1. Ni3NdC (Pm-3m), at 6 GPa: DFT-PBEsol volume 12.1 Å³/atom
2. Ti3MoSi8 (C222), -1% biaxial strain in the (001) plane: DFT-PBEsol volume 13.4 Å³/atom
3. SnBr4 (P21/c): r2SCAN+D3(BJ) volume 36.3 Å³/atom; vs experimental value: volume = 38.96 Å³/atom (diffraction)
4. ZrTiBa2O6 (P4/mmm), at 12 GPa: rigid-ion Morse (force field) volume 13.0 Å³/atom
5. SiGe (P-3m1): GFN1-xTB (tight binding) volume 23.0 Å³/atom
6. AgRb4Cl5 (Immm): PET-OMat-S (machine-learned potential) volume 33.8 Å³/atom
7. KSb2 (Fd-3m): DFT-PBEsol volume 31.4 Å³/atom
8. GaIn5N6 (Cm): PET-MAD-S 1.6 (machine-learned potential) volume 14.8 Å³/atom